Computed values

Compound & Symmetry & System & Theory & Remark & Result & measured \\
\hline
Lu4Ti2MgZnN2 & I4/mmm & - & DFT-HSE06 & - & density of states N(E) averaged over approximately E_F ± 0.2 eV 0.629 states/eV per atom & - \\
SnAu3 & No. 194 & - & optPBE-vdW & - & density of states N(E) averaged over approximately E_F ± 0.2 eV 0.309 states/eV per atom & - \\
ordered TiPtNiIn0.5Al0.5 & No. 115 & - & MACE-MPA-0 (machine-learned potential) & - & enthalpy of formation -0.69 eV per atom & - \\
Ag3AuNi2 & No. 123 & - & HISS & - & theoretical E_gap 0.00 eV & - \\
Al2InP2As & No. 119 & -4.5% biaxial strain in the (110) plane, other dimensions held & DFT (LDA) & - & theoretical lowest direct band-gap energy E_dir 1.443 eV & - \\
NiSr2BaO4 & No. 15 & at 2.5 GPa & optB88-vdW & - & magnetization M 0.25 Bohr magnetons per atom & - \\
NiCo4 & No. 71 & -1.2% biaxial strain in the (100) plane & MS0 & - & magnetization M 1.55 Bohr magnetons per atom & - \\
Mo2Ti3Si2C7 & No. 160 & -1.5% biaxial strain in the (0001) plane & DFT-r2SCAN & - & E_strain 5.777 meV atom⁻¹; mean biaxial stress (tension positive) -5.161 GPa & - \\
Mg2CaS3 & No. 71 & - & DFT (LDA) & doubtful: it includes the strain energy of another functional's geometry & enthalpy of formation -1.81 eV per atom & - \\
WTaS3Se & No. 156 & - & r2SCAN+D3(BJ) & - & lowest Γ-point phonon frequency excluding acoustic modes (imaginary reported as negative) 21.95 1/cm & - \\
ordered Hf0.5Ti0.5O2 & No. 141 & - & PET-OMAD-S (machine-learned potential) & - & lattice thermal conductivity at 300 K, averaged over x, y and z 2.323 W/(m·K); κ_L (⊥ c, 300 K) 2.020 W/(m·K); c-axis κ_lat at 300 K 2.928 W/(m·K); average κ_L at 300 K (isotopically pure) 2.327 W/(m·K) & - \\
La2Ag2SiAl & P3m1 & - & PET-OMat-S (machine-learned potential) & - & G_VRH 22.45 GPa; Hill-averaged Young's modulus 60.10 GPa; c11 107.7 GPa; c12 61.42 GPa; c13 46.87 GPa; c33 63.99 GPa & - \\
Co3Sr2Ge & No. 166 & - & DFT-r2SCAN & doubtful: it relaxed to a cell whose proportions differ from the given one's by over 8% & density of states N(E) averaged over approximately E_F ± 0.2 eV 0.595 states/eV per atom; spin polarisation of the electronic states near the Fermi level -71.62 %; G_VRH 21.39 GPa; Hill-averaged Young's modulus 57.34 GPa; c11 126.7 GPa; c12 49.98 GPa & - \\
In3PtIr2Mg3 & No. 189 & - & SevenNet-l3i5 (machine-learned potential) & - & volume 18.0 Å³/atom & - \\
Hg3ZnTe4 & Pm & -3.6% uniaxial strain along [100] & DFT-r2SCAN & doubtful: the gap is so narrow that the bands may be crossed or inverted & theoretical lowest direct band-gap energy E_dir 0.096 eV & - \\
ordered AuBr0.5I0.5 & No. 113 & +0.5% uniaxial strain along [110] & r2SCAN+D3(BJ) & - & lowest Γ-point phonon frequency excluding acoustic modes (imaginary reported as negative) 19.42 1/cm & - \\
ZnV5 & No. 65 & - & DFT-HSE06 & - & enthalpy of formation -0.02 eV per atom & - \\
Ga4BAs3Sb2 & Cm & - & DFT-HSE06 & - & enthalpy of formation -0.22 eV per atom & - \\
Ni4VNb3 & No. 107 & - & DFT-PBEsol & - & volume 13.5 Å³/atom & - \\
GaNb & No. 63 & - & r2SCAN+SOC & - & density of states N(E) averaged over approximately E_F ± 0.2 eV 0.249 states/eV per atom; ⟨v_F⟩ 4.260 10⁵ m/s & - \\
Ag2LaGeSi & No. 107 & -1.2% biaxial strain in the (001) plane & DFT-PBEsol & - & lowest Γ-point phonon frequency excluding acoustic modes (imaginary reported as negative) 90.85 1/cm & - \\
AgTaO3 & Pm-3m & - & r2SCAN+D3(BJ) & - & volume 12.3 Å³/atom & AgTaO3 (R3c): volume = 12.10 Å³/atom (diffraction) \\
AgHg2InSe4 & I-42m & -1% biaxial strain in the (001) plane & DFT-r2SCAN & without LO-TO splitting & maximum zone-center phonon frequency (no LO-TO splitting) 201 1/cm & - \\
CdCl2-type MgCl2 & - & +1.8% shear strain between [1-100] and [11-20] & SOGGA11-X & - & theoretical lowest direct band-gap energy E_dir 8.905 eV & unstrained MgCl2 (R-3m): band gap = 9.2 eV \\
ordered TiTa0.5Nb1.5 & No. 65 & on the lattice of Ti2TaMo3 & DFT-r2SCAN & - & density of states N(E) averaged over approximately E_F ± 0.2 eV 1.583 states/eV per atom & - \\
Cs3BS2O & Pm & - & HLE16 & - & mean electronic dielectric constant ε_∞ 1.992; n_avg (long-wavelength limit, mean over directions) 1.412 & - \\
Cu2TeBr6 & No. 148 & -1.2% uniaxial strain along [1-100] & HSE06+D3 & - & theoretical lowest direct band-gap energy E_dir 2.580 eV; E_strain 0.229 meV atom⁻¹ & - \\
MgGeTe2 & No. 166 & - & AM05 & - & lowest Γ-point phonon frequency excluding acoustic modes (imaginary reported as negative) 75.04 1/cm & - \\
TiLa2BaO6 & No. 146 & - & DFT-r2SCAN & without LO-TO splitting & maximum zone-center phonon frequency (no LO-TO splitting) 608 1/cm & - \\
Mg2LiInSe4 & Cm & - & PET-MAD-S 1.6 (machine-learned potential) & without LO-TO splitting & maximum zone-center phonon frequency (no LO-TO splitting) 367 1/cm & - \\
ordered Sr0.5Ca0.5Se3 & No. 81 & - & AM05 & - & CBM effective mass 0.49 mₑ & - \\
HgMnIn2F6 & No. 225 & - & rev-vdW-DF2 & - & maximum atom-resolved spin moment 2.777 μB & - \\